DFT results

At the PBEsol level, CdCrSe₂ [R3m] shows a unit-cell parameter a of 4.152 angstrom, a unit cell dimension c of 20.59 angstrom, a mass per unit volume of 5.225 g/cm3, a mean nearest-neighbour distance of 2.517 angstrom, a distance from cadmium to the closest atom in its first coordination shell of 2.612 angstrom and a first-shell Cd bond distance (max.) of 2.642 angstrom.
At the PBEsol level, a sheet of GeTiO3 shows a hole effective mass (harmonic mean over directions) of 1.179 m_0 and an average in-plane Young's modulus of the sheet of 116.4 N/m.
According to PBE, cubic perovskite rubidium germanium bromide has an E_f of -1.2 eV atom⁻¹.
At the PBE level, PtTe2 [P-3m1] shows an average DOS within approximately ±0.2 eV of the Fermi level of 0.420 states/eV per atom, an average electron speed at the Fermi level of 5.394 10⁵ m/s, an isotropically averaged Drude plasma energy of 4.163 eV, an intraband plasma frequency ω_p (E ∥ ab) of 4.251 eV, a c-axis Drude plasma frequency of 3.980 eV and a directionally averaged resistivity–mean free path product of 18.75 10⁻¹⁶ Ω m². Experiment gives it a plasma energy of 3.43 eV (in the basal plane, at 10 K, from infrared reflectivity, on a single crystal) and a plasma energy of 3.43 eV (in the basal plane, 10 K, Drude-Lorentz fit to infrared conductivity).
According to PBEsol, MgZnSe₂ [P3m1] (remark: without LO-TO splitting) has a highest phonon wavenumber at q = 0 (without LO–TO splitting) of 320 cm-1.
At the r2SCAN level, AgNiMo₂O₈ [C2/c] shows a magnetic moment per atom of 0.0 μB per atom.
According to HSE03, LiRhO₂ [R3̄m] (using the LiCoO₂ cell parameters) has a theoretical E_g of 3.2 eV.
At the PW91 level, Heusler LiPd₂Ge [Fm3̄m] shows a V/N of 14 Å^3/atom.
At the PW91 level, Ni₂MnIn [Fm3̄m] (-2.4% biaxial strain in (001), no Poisson relaxation) shows an average DOS within approximately ±0.2 eV of the Fermi level of 0.657 states/eV per atom, an average electron speed at the Fermi level of 4.703 10⁵ m/s, a spin polarization ratio near the Fermi energy of -34.65 % and a maximum local spin moment of 3.482 Bohr magnetons. Experimentally, unstrained Ni2MnIn (Fm-3m) has an ordered moment of 3.7 μB (for Mn, 15 K, XMCD).
According to PET-OMAD-S (machine-learned potential), Zn₃SnTe₄ [P4/mmm] (remark: without LO-TO splitting) has a highest phonon wavenumber at q = 0 (without LO–TO splitting) of 143 cm-1.
At the r2SCAN level, WCrB₈ [C2/m] shows an average DOS within approximately ±0.2 eV of the Fermi level of 0.107 states/eV per atom.
At the PBEsol level, TlScS₂ [P6₃/mmc] (+2% (0001) biaxial strain) shows a lattice strain perpendicular to the (0001) planes of -1.258 %.
At the LDA level, Ga₂B₂N₃As [Pmm2] (pressure: 8 GPa) shows a V/N of 12 Å^3/atom.
According to r2SCAN, Zn2HfSnO6 [P21/c] (remark: doubtful: it includes the strain energy of another functional's geometry) has an E_f of -2.3 eV atom⁻¹.
At the PBE level, Zn₂SeTe [P4̄m2] (remark: without LO-TO splitting) shows a highest phonon wavenumber at q = 0 (without LO–TO splitting) of 184 cm-1.
At the PET-OMat-S (machine-learned potential) level, antifluorite rubidium sulfide [Fm3̄m] shows a V/N of 40 Å^3/atom. As measured, it has a volume of 37.31 Å³/atom (diffraction).
At the HSE06 level, WMoS₄ [P6̄m2] (pressure: 0.5 GPa) shows a theoretical E_g of 1.3 eV. Experimentally, WMoS4 (alloy, P63/mmc) at ambient pressure has a band gap of 1.4 eV (photoluminescence at ambient conditions).
At the PBEsol level, CaZn₃O₄ [R3m] (-1.2% strain applied along the [112̄0] axis) shows an electron band mass of 0.21 m_0.
At the r2SCAN level, antimony trioxide [P3̄m1] shows a mass per unit volume of 6.857 g/cm3, a mean nearest-neighbour distance of 2.238 angstrom, a unit-cell parameter a of 3.807 angstrom, a unit cell dimension c of 5.624 angstrom and a ⟨d⟩ from the Sb site to its 7 NNs of 2.410 angstrom. As measured, Sb2O3 (phase not stated) has a density of 5.5 g/cm³.
According to rev-vdW-DF2, WMoTe4 [P-6m2] has an energy relative to the P3̄m1 ordering of -0.005 meV/atom.
At the PBEsol level, Ga5AlAs6 [P3m1] shows a hole effective mass (harmonic mean over directions) of 0.090 m_0.
According to PBEsol, cesium chloride [P6₃/mmc] has an energy relative to the rock-salt phase of 44.09 meV/atom.
According to BLYP, TaTi₂VSi₄ [Pmm2] (remark: doubtful: it includes the strain energy of another functional's geometry) has an E_f of -0.1 eV atom⁻¹.
According to PBEsol+U, EuSiN₂ [P3m1] has a maximum local spin moment of 6.790 Bohr magnetons.
According to PBE, Ce₂ZrO₆ [Immm] (+1.5% biaxial strain in (100), no Poisson relaxation) has a mean nearest-neighbour distance of 2.288 angstrom, a distance from cerium to the closest atom in its first coordination shell of 2.358 angstrom and a first-shell Ce bond distance (max.) of 2.412 angstrom.
According to r2SCAN, Sr₂NiTeO₆ [I4/m] (remark: not the ground state) has a V/N of 12 Å^3/atom. Experiment gives Sr2NiTeO6 (C2/m) a volume of 12.33 Å³/atom (diffraction).
At the SCAN level, Li₆PAs [P6̄m2] (+4.5% (101̄0) biaxial strain) shows an electron band mass of 0.32 m_0.
At the LDA level, GaB₇N₄P₄ [Pmm2] (remark: doubtful: it includes the strain energy of another functional's geometry) shows an E_f of -0.4 eV atom⁻¹.
According to PET-OMAD-S (machine-learned potential), Cd₂ZnSeTe₂ [P3m1] has a lowest zone-center optical phonon frequency (negative if imaginary) of 29.77 cm-1.
At the PET-OMat-S (machine-learned potential) level, BaSrZr₂O₆ [Amm2] shows a V/N of 15 Å^3/atom.
At the HSE06 level, Ga₂ScInO₆ [R3] (-3% (0001) biaxial strain) shows a theoretical minimum direct band gap of 4.830 eV.
According to PBEsol, a nanosheet of TiSSe has a lowest zone-center optical phonon frequency (negative if imaginary) of 123.4 cm-1.